Computed values

With r2SCAN meta-GGA, we obtain for MoReS$_2$Te$_2$ (space group Imm2) (under biaxial strain of +2% in the (010) plane) a lattice constant a of 7.155 Å, a b-axis length of 7.213 Å, a c-axis lattice parameter of 10.53 Å, a theoretical density of 7.348 g cm⁻³, an average nearest-neighbour interatomic distance of 2.504 Å and a shortest Re nearest-neighbour distance of 2.342 Å.
With PET-OMat-S (machine-learned potential), we obtain for Ag3NiAl4 (space group R3) (remark: without LO-TO splitting) a highest optical phonon frequency at Γ of 308 cm⁻¹.
With DFT (PBEsol), we obtain for ordered In$_{0.25}$Ga$_{0.5}$Al$_{0.25}$P (space group Amm2) a theoretical minimum direct energy gap of 1.314 eV.
When CoGa (Pm-3m) is measured, the volume is 11.98 Å³/atom (diffraction). Calculations on B2 CoGa (space group Pm-3m) with DFT (PBE) yield an average volume per atom of 12 A^3/atom.
Measurements on unstrained WN (hexagonal, P-6m2) find a density of 15940 kg/m³. With DFT (PBEsol), we obtain for WN (space group P6$_3$/mmc) (under biaxial strain of -1.5% in the (0001) plane) a lattice constant a of 2.793 Å, a c-axis lattice parameter of 11.62 Å, a theoretical density of 16.75 g cm⁻³, an average nearest-neighbour interatomic distance of 2.152 Å, a shortest W nearest-neighbour distance of 2.134 Å and a maximum first-shell W–neighbour separation r$_{max}$ of 2.206 Å.
With PBE+D3(BJ), we obtain for SnZr$_3$SSe$_7$ (space group P3m1) a theoretical density of 5.549 g cm⁻³, an average nearest-neighbour interatomic distance of 2.672 Å, a lattice constant a of 3.748 Å, a c-axis lattice parameter of 24.03 Å and a mean distance between the tin site and the 6 closest atoms of 2.704 Å.
With DFT (PBE), we obtain for Sr2ZnN2 (space group I4/mmm) (+2% biaxial strain in the (001) plane, other dimensions held) a ΔE vs. the undeformed cell of 6.933 meV per atom and an avg. in-plane stress (+ = tension) of 2.680 GPa.
As measured, ZrO2 (Fm-3m) has a band gap of 5.8 eV (cubic fluorite, indirect). Calculations on cubic ZrO2 (space group Fm-3m) with DFT-LDA yield a theoretical energy gap of 3.2 eV.
With DFT-LDA, we obtain for SiSe$_2$ (space group P2$_1$/c) a theoretical minimum direct energy gap of 1.987 eV.
Experiment gives unstrained In2S3 (R-3c) a volume of 21.83 Å³/atom (diffraction). Calculations on In2S3 (space group R-3m) (-1% uniaxial strain along [1-100]) with PET-OMat-S+D3(BJ) (machine-learned potential) yield an average volume per atom of 22 A^3/atom.
Calculations on VMnAlC (space group P3m1) (ordering with P3m1 symmetry, 17% of pairs unlike) with MACE-MPA-0 (machine-learned potential) yield an E$_f$ of -0.4 eV atom⁻¹.
With LAK, we obtain for TaW2N3 (space group P-6m2) a density of states N(E) averaged over approximately E$_F$ ± 0.2 eV of 0.397 states/eV per atom.